SrNb2S4 (space group No. 57) / r2SCAN + SOC / bandgap (r2SCAN, SOC included) 0.79 eV
RbCuCl2F (space group No. 140) / r2SCAN / nearest-neighbour Cu–F distance 1.94 Å / nearest-neighbour Cu–Cl distance 2.24 Å / nearest-neighbour Rb–Cl distance 3.30 Å
chromium(III) nitride (CrN) (space group No. 216) / r2SCAN / bulk modulus B 222 GPa; vs lab value: CrN (Pnma): bulk modulus = 243 GPa (zero-pressure modulus from compression)
BaSrH2Cl2 (space group No. 99) / r2SCAN / splitting of the top two valence bands 0.00 eV
Zr3Rh3Zn2 (space group No. 193) / r2SCAN / Zr 4d PDOS at EF (states/eV/Zr atom) 0.95 / Rh 4d PDOS at EF (states/eV/Rh atom) 0.36 / Zn 3d PDOS at EF (states/eV/Zn atom) 0.015
Sr3InN (space group No. 12) / r2SCAN+rVV10 / In-site Vzz -11.0 ×10²¹ V/m² / asymmetry parameter η of the In EFG tensor 0.34 / unsigned quadrupole coupling constant (QCC) of In 206 MHz / highest nuclear quadrupole resonance frequency of indium 34.0 MHz / N-site Vzz 1.19 ×10²¹ V/m² / asymmetry parameter η of the N EFG tensor 0.17
SrScMg4 (space group F-43m) / r2SCAN / perceptual lightness L* 74 / redness (a*) -5 / yellowness (b*) -14 / C* (CIELAB color) 15
Te2O3F2 (space group No. 2) / r2SCAN+rVV10 / elastic tensor component C11 51.4 GPa / elastic tensor component C12 29.4 GPa / elastic tensor component C13 15.0 GPa / elastic tensor component C22 68.1 GPa / elastic tensor component C23 15.8 GPa / elastic tensor component C33 75.5 GPa